First-principles data

With WC, we obtain for a neutral Lu vacancy (7-fold site) in LuAlO3 [Cm] (30-atom cell, from the pure elements) (remark: doubtful: it includes the strain energy of another functional's geometry) a defect formation enthalpy ΔH_f of 12.24 eV. Calculations on a nanosheet of CdCl2 [R-3m] (2 monolayers) with DFT (LDA) yield a computed direct band gap of 3.473 eV. In experiments on bulk CdCl2 (R-3m), the band gap is 6.4 eV (single crystal, near-normal-incidence reflectance). Calculations on Pb substituting for Ga in InGaZnO4 [R3m] (1 in 4) with DFT (LDA) (remark: doubtful: it includes the strain energy of another functional's geometry) yield a substitution energy E_sub of 3.99 eV. Calculations on ordered MgHfZr0.5Ti0.5O5 [Cm] with DFT-PBEsol (remark: doubtful) yield a conduction-band effective mass of 5.31 m₀. Calculations on Pt6SeS5Te6 [P31m] with rev-vdW-DF2 (remark: doubtful: it includes the strain energy of another functional's geometry) yield a formation energy of -0.33 eV atom⁻¹. Calculations on a neutral missing Al atom (site 3 of 5) in ordered AlP0.8As0.2 [R3m] (calculated in a cell of 70 atoms) with PBE+D3 yield a computed widest DOS gap near the Fermi level E_F of 1.117 eV and a computed occupied-unoccupied gap of 0.086 eV. With DFT (LDA), we obtain for a neutral S antisite on the Cl site in demicheleite-(Cl) (BiSCl) (calculated in a cell of 24 atoms) a net spin magnetisation per cell of 1 μB and a largest atomic spin magnetic moment of 0.361 μB. Calculations on a nanosheet of Bi2InSbTe6 [Cm] (2 monolayers) with rSCAN (remark: doubtful) yield an EA of 4.55 eV. With DFT-r2SCAN, we obtain for a (111) slab of L12 LuGa3 (4.8 Å thick film) an E_vac − E_F of 3.52 eV. With DFT-PBE, we obtain for a neutral N interstitial in MgGeNSb [P3m1] (36-atom cell) a density of states within about 0.4 eV of the Fermi energy of 0.095 states/eV per atom. With PBEsol+D3, we obtain for a (100) slab of emplectite CuBiS2 (15.4 Å thick film) an EA of 4.26 eV. With DFT-PBE, we obtain for a (11-20) slab of Mg3O2Se [P-3m1] (9.9 Å thick film) a mean NN distance of 2.124 angstrom, a film thickness t from the outermost nuclear positions of 10.10 angstrom and a shortest interatomic distance of 2.012 angstrom. With DFT-PBE, we obtain for a (110) slab of Fe2CoNi [P4/mmm] (5.4 Å thick film) a net magnetization of 1.97 μB per atom. Calculations on a neutral missing Si atom (next to 3 Mo, 5 Si and 2 W) in ordered W0.5Mo0.5Si2 [Cmmm] (calculated in a cell of 36 atoms) with DFT-PBEsol yield a density of states within about 0.4 eV of the Fermi energy of 0.304 states/eV per atom. Calculations on AlIn3As4 [P-43m] with MACE-MPA-0 (machine-learned potential) yield a volume per atom of 28.0 Å³ per atom. Calculations on a nanosheet of BiSbI6 [P312] (2 monolayers) with HSE06@PBE yield an EA of 3.76 eV. With DFT-PBEsol, we obtain for the (110) surface of AgCdSb [F-43m] (9.3 Å film) a specific surface energy of 0.59 J/m2. With PBE+D3(BJ), we obtain for SiO2 [P6_322] a computed widest DOS gap near the Fermi level E_F of 5.472 eV and a computed occupied-unoccupied gap of 5.472 eV. As measured, SiO2 (phase not stated) has a band gap of 9.0 eV (indirect). With SevenNet-l3i5 (machine-learned potential), we obtain for a neutral missing O atom (site 3 of 3) in NbTi3O8 [Cmmm] (24-atom cell, chemical potentials of the pure elements) a defect formation enthalpy ΔH_f of 4.99 eV. With DFT (LDA), we obtain for ordered W0.5Mo0.5STe [Cm] a directional harmonic mean hole mass ⟨1/m_h*⟩⁻¹ of 0.871 m₀. With DFT-PBE, we obtain for a neutral interstitial H atom in fcc In (27-atom cell, chemical potentials of the pure elements) a defect formation enthalpy ΔH_f of 0.82 eV. Calculations on a (11-20) slab of MgSiN2 [P3m1] (9.3 Å thick film) with DFT-r2SCAN yield an EA of 2.66 eV. With MACE-MPA-0 (machine-learned potential), we obtain for the (110) surface of rock-salt HfN [Fm-3m] (9.5 Å film) a specific surface energy of 2.38 J/m2. Calculations on a (11-20) slab of ScZnAlO4 [R3m] (8.0 Å thick film) with DFT-PBEsol yield a computed bandgap of 3.07 eV. With MACE-MPA-0 (machine-learned potential), we obtain for a (11-20) slab of InAl2P2As [P3m1] (4.0 Å thick film) a specific surface energy of 0.57 J/m2. Calculations on a (100) slab of TlGaTe2 [I4/mcm] (12.5 Å thick film) with PET-OMAD-S (machine-learned potential) yield a specific surface energy of 0.17 J/m2. Calculations on Ir2MoWO10 [Cm] with DFT-r2SCAN (remark: doubtful: it includes the strain energy of another functional's geometry) yield a formation energy of -1.45 eV atom⁻¹. With DFT-PBEsol, we obtain for ordered PbS0.5Se0.5 [P4mm] (remark: doubtful: the gap is so narrow that the bands may be crossed or inverted) a computed direct band gap of 0.069 eV. In experiments on PbS0.5Se0.5 (alloy, Fm-3m), the band gap is 0.33 eV (300 K). With DFT (LDA), we obtain for a N dopant on an O site (site 1 of 8) in ordered Hf0.25Zr0.25Ti0.5O2 [Pm] (doped with 6.25% nitrogen) a net spin magnetisation per cell of 0.999 μB and a largest atomic spin magnetic moment of 0.460 μB. With SevenNet-0 (machine-learned potential), we obtain for beta-SiC a volume per atom of 10.5 Å³ per atom. As measured, it has a volume of 10.35 Å³/atom (diffraction). Calculations on a nanosheet of ordered Ta0.75Nb0.25S2 [P-3m1] (thickness 1 layer) with r2SCAN+SOC (remark: doubtful) yield a density of states within about 0.2 eV of the Fermi energy of 0.480 states/eV per atom. With DFT-PBE, we obtain for Sn substituting for Al (site 2 of 4) in TiTaAl4 [Imma] (1 in 16) a density of states within about 0.4 eV of the Fermi energy of 0.501 states/eV per atom.